DFT results

| Crystal | Symmetry | Case | Method | Volume [Å³/atom] | experiment |
|---|---|---|---|---|---|
| monoclinic MgIn8Ga16Al6TeO48 | C2 | NSP calculation | r2SCANh | 11.2 | - |
| monoclinic Ba2V3O9 | P21 | - | r2SCAN+U | 14.9 | volume 14.70 Å³/atom (diffraction) |
| orthorhombic Y3ReC3 | Cmcm | - | r2SCAN | 16.8 | - |
| V5S4 | I4/m | - | PBEsol | 13.6 | volume 14.47 Å³/atom (diffraction) |
| Ag7TaS6 | Pc | - | r2SCANh | 21.5 | volume 20.77 Å³/atom (diffraction) |
| trigonal Ba4Nb2O9 | P321 | - | HSE06 | 17.2 | - |
| orthorhombic TbMgNi | Cmcm | - | r2SCAN | 21.1 | - |
| monoclinic Ti24Mo8C24N | Pm | NSP calculation | r2SCAN | 11.1 | - |